Compound, Space group, Case, Theory, Remark, Result, observed
Ba2TiNbSe6, P-3m1, -, DFT (PBEsol), -, crystal density 5.851 g cm⁻³; mean NN distance 2.755 Å; unit cell dimension a 7.039 Å; cell parameter along the c axis 5.883 Å; avg. NN distance at the Se site (2 neighbors) 2.573 Å, -
TlAgI2, P4/mmm, -, DFT (PBEsol), -, crystal density 7.776 g cm⁻³; mean NN distance 3.348 Å; unit cell dimension a 3.874 Å; cell parameter along the c axis 8.053 Å; avg. NN distance at the Ag site (8 neighbors) 3.293 Å, -
WC-type MoN, P-6m2, -, DFT (PBE), -, crystal density 8.954 g cm⁻³; mean NN distance 2.188 Å; unit cell dimension a 2.873 Å; cell parameter along the c axis 2.852 Å; min. NN distance for Mo 2.188 Å, "a = 2.86, c = 2.804 Å (WC type); MoN (hexagonal): density = 9.2 g/cm³ (298 K)"
W4GeC3, P-43m, -, DFT (PBEsol), -, crystal density 11.66 g cm⁻³; mean NN distance 2.101 Å; unit cell dimension a 4.935 Å; avg. NN distance at the W site (4 neighbors) 2.170 Å, -
ilmenite-type MnSnO3, R-3, -, DFT (r2SCAN), -, crystal density 6.101 g cm⁻³; mean NN distance 2.062 Å; unit cell dimension a 5.369 Å; cell parameter along the c axis 14.50 Å; avg. NN distance at the Sn site (6 neighbors) 2.088 Å, "a = 5.359, c = 14.505 Å (diffraction)"
ReSSe, P-3m1, -, PBE+D3(BJ), -, crystal density 9.209 g cm⁻³; mean NN distance 2.433 Å; unit cell dimension a 3.142 Å; avg. NN distance at the Re site (6 neighbors) 2.470 Å, -
K2NiF4-type La2NiO4, -, -, DFT (PBEsol), -, crystal density 6.866 g cm⁻³; mean NN distance 2.179 Å; unit cell dimension a 3.919 Å; cell parameter along the c axis 12.61 Å; avg. NN distance at the Ni site (4 neighbors) 1.960 Å, "a = 3.855, c = 12.652 Å (K2MgF4 type); La2NiO4 (Fmmm): density = 7.02 g/cm³ (powder, 298 K, from literature cell parameters, X-ray density)"
LiCuO, I4/mmm, -, DFT (PBEsol), -, crystal density 4.309 g cm⁻³; mean NN distance 1.869 Å; unit cell dimension a 8.351 Å; cell parameter along the c axis 3.823 Å; avg. NN distance at the Li site (4 neighbors) 1.980 Å, "a = 8.514, c = 3.809 Å (diffraction)"
NiVAs2, Pmn2_1, -, DFT (PBEsol), -, crystal density 7.517 g cm⁻³; mean NN distance 2.393 Å; unit cell dimension a 3.367 Å; lattice constant b 5.538 Å; cell parameter along the c axis 6.147 Å; avg. NN distance at the Ni site (10 neighbors) 2.633 Å, -
cubic BaTiO3, Pm-3m, -0.75% biaxial strain in the (001) plane, DFT (PBEsol), -, crystal density 6.193 g cm⁻³; mean NN distance 2.145 Å; minimum distance from Ti to its nearest neighbors 1.976 Å; distance from titanium to the furthest atom in its first coordination sphere 2.002 Å; out-of-plane strain normal to (001) 0.531 %, "unstrained BaTiO3 (cubic, Pm-3m): density = 6.02 g/cm³"
L12-ordered Au3Cu, -, +2% strain applied along the [001] axis, DFT (r2SCAN), -, crystal density 16.76 g cm⁻³; mean NN distance 2.814 Å; minimum distance from Cu to its nearest neighbors 2.814 Å; distance from copper to the furthest atom in its first coordination sphere 2.855 Å; average transverse strain -0.832 %, -
EuZnAlP2, P2/m, -, DFT (PBE), -, crystal density 5.133 g cm⁻³; mean NN distance 2.543 Å; unit cell dimension a 6.601 Å; lattice constant b 4.168 Å; cell parameter along the c axis 7.203 Å; lattice angle β of the conventional cell 90.10 degrees, -
Sn3GeO8, P2/m, -, PBE+D3(BJ), -, crystal density 5.879 g cm⁻³; mean NN distance 2.037 Å; unit cell dimension a 7.058 Å; lattice constant b 3.148 Å; cell parameter along the c axis 7.178 Å; lattice angle β of the conventional cell 99.64 degrees, -
fcc Al, -, -, DFT (PBE), -, crystal density 2.726 g cm⁻³; mean NN distance 2.854 Å; unit cell dimension a 4.036 Å; min. NN distance for Al 2.854 Å, "density = 2.7 g/cm³ (fcc), a = 4.05 Å (fcc, 298 K, X-ray diffraction)"
Sn5C4Ge, R3m, -, rev-vdW-DF2, -, crystal density 6.450 g cm⁻³; mean NN distance 2.245 Å; unit cell dimension a 3.670 Å; cell parameter along the c axis 47.28 Å; mean distance between the Sn site and its first-shell neighbors 2.226 Å, -
Co4InZn, P-6m2, -, DFT (LDA), -, crystal density 9.604 g cm⁻³; mean NN distance 2.348 Å; unit cell dimension a 4.130 Å; cell parameter along the c axis 4.868 Å; avg. NN distance at the Zn site (11 neighbors) 2.534 Å, -
WMo3N4, Fdd2, -, DFT (r2SCAN), -, crystal density 10.91 g cm⁻³; mean NN distance 2.151 Å; unit cell dimension a 9.903 Å; lattice constant b 11.35 Å; cell parameter along the c axis 5.714 Å, -
matlockite-type LaOI, -, -, DFT (PBE), -, crystal density 5.301 g cm⁻³; mean NN distance 2.770 Å; unit cell dimension a 4.163 Å; cell parameter along the c axis 10.19 Å; avg. NN distance at the I site (18 neighbors) 4.185 Å, "a = 4.144, c = 9.126 Å"
Sr2GaSbO6, Fm-3m, +2% biaxial strain in the (110) plane, DFT (PBEsol), -, crystal density 6.109 g cm⁻³; mean NN distance 2.134 Å; minimum distance from O to its nearest neighbors 1.970 Å; distance from oxygen to the furthest atom in its first coordination sphere 2.021 Å; out-of-plane strain normal to (110) -1.236 %, "unstrained Sr2GaSbO6 (tetragonal, I4/m): density = 6.22 g/cm³"
CdZn2Sc2O6, R3m, -, DFT (PBE), -, crystal density 4.900 g cm⁻³; mean NN distance 2.037 Å; unit cell dimension a 3.395 Å; cell parameter along the c axis 43.72 Å; mean distance between the Sc site and its first-shell neighbors 2.118 Å, -
SrCaCr2Bi4, P4mm, -, DFT (PBE), not the ground state, crystal density 7.524 g cm⁻³; mean NN distance 3.117 Å; unit cell dimension a 4.644 Å; avg. NN distance at the Cr site (4 neighbors) 2.851 Å, -
CoFe7N2, P4/mmm, -, DFT (PBE), -, crystal density 7.365 g cm⁻³; mean NN distance 2.042 Å; unit cell dimension a 3.775 Å; cell parameter along the c axis 7.559 Å; avg. NN distance at the Co site (12 neighbors) 2.653 Å, -
Sc3BN4, I4/mmm, -, DFT (PBE), -, crystal density 3.934 g cm⁻³; mean NN distance 1.887 Å; unit cell dimension a 4.598 Å; cell parameter along the c axis 8.055 Å; avg. NN distance at the B site (6 neighbors) 2.059 Å, -
PbCaNb2O6, P4/mmm, -, DFT (PBEsol), -, crystal density 6.815 g cm⁻³; mean NN distance 2.158 Å; unit cell dimension a 4.009 Å; cell parameter along the c axis 8.022 Å; avg. NN distance at the Pb site (12 neighbors) 2.875 Å, -